Within SevenNet-0+D3(BJ) (machine-learned potential), CoCsH₆Zn [P312] is found to have a volume of 11.9 Å³ per atom.
Within MACE-MPA-0 (machine-learned potential), antiperovskite Sc3InN [Pm-3m] (+1% uniaxial strain along [001]) is found to have a volume of 18.0 Å³ per atom. As measured, unstrained Sc3InN (Pm-3m) has a volume of 17.60 Å³/atom (diffraction).
Within HSE06, Ir4Cu5Al3 [P3m1] is found to have a volume of 13.3 Å³ per atom.
BaBF5 [Pmn21] (+1% biaxial strain in the (001) plane) was studied in PET-OMat-S+D3(BJ) (machine-learned potential), where its volume equals 14.2 Å³ per atom.
monoclinic In$_8$P$_3$Sb$_5$ [Cm, no. 8] (ordering with Cm symmetry, 46% of pairs unlike) was studied in GGA-PBEsol, where its volume equals 31.0 Å³ per atom.
Within GGA-PBEsol, LiAgIn2Se4 [I-4] (+1% biaxial strain in the (100) plane) is found to have a volume of 26.7 Å³ per atom.
Within r²SCAN, tetragonal MnFe$_5$Ni$_2$ [I4/mmm, no. 139] is found to have a volume of 11.8 Å³ per atom.
Within GGA-PBEsol, orthorhombic In$_3$Ga$_5$N$_5$As$_3$ [Pmm2, no. 25] is found to have a volume of 16.6 Å³ per atom.